## Ho2Ir2Be (C2/c)
r2SCAN meta-GGA results
cell volume per atom: 18.6 Å3/atom

## fluorite CaF2
r2SCAN meta-GGA results
D_calc: 3.22 g/cm^3
energy relative to the most stable decomposition products: -1359 meV/atom
cohesive energy (E_coh): 5.53 eV per atom
experimental value: density = 3.18 g/cm³ (natural), cohesive energy = 370.6 kcal/mol (experimental atomization energy per formula unit)

## PbTi2O6 (C2/m)
HSE06 hybrid DFT results
formation energy from the elements: -2.36 eV per atom

## Cl1 Cs3 O1 (P63/mmc)
r2SCAN meta-GGA results
D_calc: 4.11 g/cm^3
energy relative to the most stable decomposition products: 13 meV/atom
cohesive energy (E_coh): 2.82 eV per atom

## Al1 P1 Si6 (R3m)
r2SCAN meta-GGA results
formation energy from the elements: -0.01 eV per atom

## Al3 Au1 Sc4 (P4/mmm)
r2SCAN meta-GGA results
D_calc: 4.92 g/cm^3
energy relative to the most stable decomposition products: 30 meV/atom
cohesive energy (E_coh): 4.35 eV per atom
total density of states (TDOS) at EF: 0.56 per eV per atom

## Cu11 O26 V6 (P-1)
r2SCAN+U results
cell volume per atom: 11.5 Å3/atom
experimental value: volume = 11.49 Å³/atom (diffraction)

## Sb1 Sc1 Te3 (Pnma)
diffusion Monte Carlo on cohesion (with LDA's fixed nodes, against r2SCAN+rVV10) results
diffusion Monte Carlo correction to the cohesive energy: -0.12 eV per atom

## Ruddlesden-Popper Sr2MoO4
r2SCAN meta-GGA results
largest site-resolved magnetic moment: 0.85 Bohr magnetons
μ0M: 0.00 T
magnitude of the spin polarisation of the Fermi-level density of states: 0.00 %
E(lowest non-FM order) − E(FM): -72 meV per magnetic atom

## wolframite-type MgWO4 (P2/c)
r2SCAN meta-GGA results
ε_elec from r2SCAN: 4.10

## C2 Ca1 O6 Sr1 (Pmc21)
r2SCAN+rVV10 results
K0: 75 GPa

## CrB-type YGe
r2SCAN meta-GGA results
magnetization M: 0.00 μB per atom

## Ag2 Hg1 S2 Si1 Te2 (C2)
HSE06 hybrid DFT results
calculated minimum direct energy gap: 1.20 eV
calculated band gap including spin-orbit coupling: 1.06 eV

## Ca2 Ir1 N2 (I4/mmm)
r2SCAN meta-GGA results
K0: 92 GPa

## Rb2KSbBr6 (Fm-3m)
AFQMC on cohesion (with the RPA's size correction) results
AFQMC cohesive energy: 2.812 eV per atom
correlation fraction of the cohesive energy (E_coh^corr/E_coh): 37 %

## Ce1 F7 Zr1 (P21)
r2SCAN+rVV10 results
remark: the magnetic order is undecided
magnetization M: 0.11 μB per atom

## Br1 Te1 (C2/m)
DD-r2SCANH with spin-orbit coupling results
calculated bandgap: 1.28 eV

## As1 B1 Ba1 O5 (P3121)
diffusion Monte Carlo on cohesion (with LDA's fixed nodes, against r2SCAN) results
diffusion Monte Carlo correction to the cohesive energy: 0.00 eV per atom

## rhombohedral BiAlO3, gap: HSE06, wavelength: 589, thickness: 500
r2SCAN with spin-orbit coupling, by independent particles and with the shift to HSE06's gap, where absorption reaches 1 per μm results
threshold energy hν for an absorption coefficient of 1 per μm including the spin-orbit interaction: 3.64 eV

## Al2 Co1 O4 (Fd-3m)
r2SCAN+U results
cell volume per atom: 9.5 Å3/atom

## Cu1 Mn2 S4 (Fd-3m)
r2SCAN meta-GGA results
K0: 88 GPa

## pyrochlore Y2V2O7
spin-polarised G0W0@HSE06 results
separation between the conduction band edge and the lowest unoccupied d level in G₀W₀ starting from HSE06: 0.00 eV

## La2Co2Rh3B4 (Fmmm), (111) surface
r2SCAN meta-GGA results
E_surf: 1.86 J m-2

## Ca3Ni7C2 (R-3m)
r2SCAN meta-GGA results
D_calc: 5.89 g/cm^3
energy relative to the most stable decomposition products: 23 meV/atom
cohesive energy (E_coh): 4.65 eV per atom
total density of states (TDOS) at EF: 0.31 per eV per atom